First-principles data

PBEsol predicts that Ge3Sn4C3 [R3m] has a density of states within about 0.2 eV of the Fermi energy of 0.315 states/eV per atom.
SevenNet-l3i5 (machine-learned potential) predicts that CaTaNO2 [P4mm] has a K$_0$ of 102 GPa.
r2SCAN gives hexagonal zinc telluride [P6$_3$mc, No. 186] (started as wurtzite) a ΔE relative to P63mc (form 1) of 2.93 meV per atom.
r²SCAN+rVV10 predicts that Bi$_3$GaS$_3$Te$_3$ [Pm, No. 6] (+1.2% biaxial strain in the (001) plane) has a cell volume per atom of 30 Å³ per atom.
r2SCAN predicts that Ba3Lu2Se6 [I4/mmm] has a cell volume per atom of 33 Å³ per atom.
PBEsol predicts that Cu$_4$Sc$_4$Se$_7$S [Imm2, No. 44] has a cell volume per atom of 23 Å³ per atom.
LDA predicts that Sc$_3$Sb$_2$Te [P-3m1, No. 164] has a cell volume per atom of 24 Å³ per atom.
LDA predicts that KTaN2 [Fd-3m] has a calculated bandgap of 1.2 eV. When KTaN2 (Pbca) is measured, the band gap is 2.5 eV (powder, diffuse reflectance).
HSE06 gives CuC$_4$N$_6$ [P4$_2$/mnm, No. 136] (on the lattice of MnC4N6) a magnetic moment of 0.1 μB per atom.
HSEsol gives LaInSe$_3$ [R3m, No. 160] a calculated bandgap of 1.2 eV.
HISS gives C$_{20}$H$_{16}$Br$_2$ [P-1, No. 2] (+1.5% biaxial strain in the (001) plane) a calculated min. direct gap of 4.717 eV.
r2SCAN predicts that AgPAsN [C2, No. 5] (C2 order with 36% unlike pairs) (remark: doubtful: the cells may differ in a second way, such as a distortion that only some of them made, so their differences needn't come from the stated change) has a density of states within about 0.4 eV of the Fermi energy of 0.198 states/eV per atom and a ΔE relative to the I212121 configuration of 64.25 meV per atom.